We ran DFT (r2SCAN) on YInGaAlN4 (Pm, monoclinic) and found that its volume is 13 Å³ per atom.
Experimentally, unstrained CuAlS2 (I-42d) has a volume of 18.38 Å³/atom (diffraction). When CuAlS2 (P63/mmc) (-1.2% uniaxial strain along [11-20]) is calculated with MACE-MPA-0+D3(BJ) (machine-learned potential), the volume is 18 Å³ per atom.
We ran hybrid DFT (HSE06) on Ta2Si3C4Ge (I-4m2) and found that its volume is 14 Å³ per atom.
When W2TiCr3 (Amm2, orthorhombic) is calculated with MS1, the volume is 13 Å³ per atom.
We ran vdW-DF3-opt1 on CaLaIrCu (Amm2, orthorhombic) and found that its volume is 23 Å³ per atom.
In experiments on Ca2CuO3 (Immm), the volume is 12.56 Å³/atom (diffraction). We ran DFT (r2SCAN) on Ca2CuO3 (Immm) and found that its volume is 12 Å³ per atom.
When Ca3SnSe4 (P4/mmm, tetragonal) (at a pressure of 0.5 GPa) is calculated with r2SCAN+D3(BJ), the volume is 26 Å³ per atom.
We ran rMS-RPBEl on YCuNiP2 (I-4m2) and found that its volume is 15 Å³ per atom.
Experiment gives unstrained InN (P63mc) a volume of 15.39 Å³/atom (diffraction). We ran PET-OMAD-S (machine-learned potential) on rock-salt InN (Fm-3m, cubic) (-2.4% (110) biaxial strain) and found that its volume is 12 Å³ per atom.
When unstrained ZnCO3 (R-3c) is measured, the volume is 9.39 Å³/atom (diffraction). We ran DFT (PBEsol) on smithsonite (ZnCO3) (-3% (11-20) biaxial strain) and found that its volume is 9 Å³ per atom.
Measurements on unstrained CuSnF6 (P-1) find a volume of 13.44 Å³/atom (diffraction). We ran CHGNet 0.3.0 (machine-learned potential) on CuSnF6 (P-1, triclinic) (-3% [010] uniaxial strain) and found that its volume is 14 Å³ per atom.
When unstrained CuAlO2 (P63/mmc) is measured, the volume is 9.99 Å³/atom (diffraction). When 2H delafossite CuAlO2 (+0.8% (10-10) biaxial strain) is calculated with HSEsol, the volume is 10 Å³ per atom.
When Lu2S2Te (Immm, orthorhombic) is calculated with PET-OMAD-S (machine-learned potential), the volume is 28 Å³ per atom.
When V2WRh (P4/mmm) is calculated with PET-OMat-S (machine-learned potential), the volume is 14 Å³ per atom.
When TaSi (I41md, tetragonal) is calculated with HSE12s, the volume is 17 Å³ per atom.
Measurements on unstrained KZrF5 (P-1) find a volume of 13.64 Å³/atom (293 K, diffraction). We ran PET-MAD-S 1.6 (machine-learned potential) on KZrF5 (Immm, orthorhombic) (-1.5% (001) biaxial strain) and found that its volume is 19 Å³ per atom.
When Zn4SnS3Se2 (Imm2) is calculated with PET-OMAD-S (machine-learned potential), the volume is 18 Å³ per atom.
We ran DFT (LDA) on HfZr2Cu (P4/mmm, tetragonal) (+1.6% (001) biaxial strain) and found that its volume is 19 Å³ per atom.
We ran SOGGA on V3W (Fm-3m, cubic) and found that its volume is 14 Å³ per atom.
When Rb2H2Se (C2/c, monoclinic) is calculated with DFT (r2SCAN), the volume is 26 Å³ per atom.
We ran DFT (r2SCAN) on SrMgZn2HF7 (Amm2) and found that its volume is 13 Å³ per atom.
When HfSTe (P-3m1, trigonal) is calculated with r2SCAN+rVV10, the volume is 26 Å³ per atom.
Experiment gives unstrained As2Se3 (P21/c) a volume of 25.62 Å³/atom (diffraction). When monoclinic As2Se3 (P21/c) (-1% uniaxial strain along [001]) is calculated with HSE06+D3(BJ), the volume is 24 Å³ per atom.
When Sr2Se5S (P1, triclinic) is calculated with DFT (PBEsol), the volume is 27 Å³ per atom.